DFT results

| Compound | Symmetry | Method | Result | lab value |
|---|---|---|---|---|
| Ni₂SiO₄ spinel | - | r2SCAN+U+rVV10 | ΔE_f -2.04 eV atom⁻¹ | formation enthalpy = -1390 kJ/mol (powder, 298.15 K) |
| RuBO₃ | #167 | r²SCAN | crystallographic density D_x 5.79 g/cm^3; energy relative to the most stable decomposition products 57 meV per atom; atomization energy per atom 5.95 eV atom⁻¹ | - |